{"compound": "2H-SiGe", "system": "+2.4% biaxial strain in the (10-10) plane, other dimensions held", "method": "PBEsol", "remark": "without LO-TO splitting", "top optical phonon [cm-1]": 392, "observed": "Si0.5Ge0.5 (diamond-type random alloy, Fd-3m): highest zone-centre phonon = 490 cm⁻¹ (film, 300 K, Raman scattering)"}